First-principles data

Within DFT-PBE, NiPd (Pmmn) (non-spin-polarized) is found to have a V/N of 13.2 Å³ per atom.
BCoMo (Pnma) ((010) biaxial strain, ε = +0.5%) was studied in LAK, where its V/N equals 10.4 Å³ per atom. Measurements on unstrained BCoMo (Pnma) find a volume of 10.39 Å³/atom (diffraction).
Within DFT-PBE, wurtzite AlSb (P63mc) is found to have a V/N of 30.1 Å³ per atom. Experimentally, AlSb (F-43m) has a volume of 28.86 Å³/atom (diffraction).
inverse perovskite BaH3Li was studied in DFT (LDA), where its V/N equals 11.9 Å³ per atom.
Within PBE+D3(BJ), γ-InSe (R3m) is found to have a V/N of 29.3 Å³ per atom.
Ge6Si5Sn (P3m1) was studied in DFT-PBEsol, where its V/N equals 22.3 Å³ per atom.
GaN ((11-20) biaxial strain, ε = -3%) was studied in DFT-PBE, where its V/N equals 11.3 Å³ per atom. Experiment gives unstrained GaN (P63mc) a volume of 11.52 Å³/atom (diffraction).
Within r2SCAN+D3(BJ), NaCl-type CaTe is found to have a V/N of 31.9 Å³ per atom. When CaTe (Fm-3m) is measured, the volume is 31.93 Å³/atom (diffraction).
Within DFT-PBEsol, Te-I ((10-10) biaxial strain, ε = -1.5%) is found to have a V/N of 32.7 Å³ per atom. In the lab, unstrained Te (P3221) shows a volume of 33.77 Å³/atom (diffraction).
NaHSeO4 (P21/c) (+1.2% uniaxial strain along [001]) was studied in SevenNet-0+D3(BJ) (machine-learned potential), where its V/N equals 13.1 Å³ per atom. In experiments on unstrained NaHSeO4 (P21/c), the volume is 13.01 Å³/atom (diffraction).
Within MACE-MPA-0 (machine-learned potential), HfO4Si (P21) is found to have a V/N of 20.5 Å³ per atom. When HfO4Si (I41/amd) is measured, the volume is 10.73 Å³/atom (diffraction).
Within r2SCAN+D3(BJ), SbScSeTe2 (P21/m) ((001) biaxial strain, ε = -4.5%) is found to have a V/N of 28.7 Å³ per atom.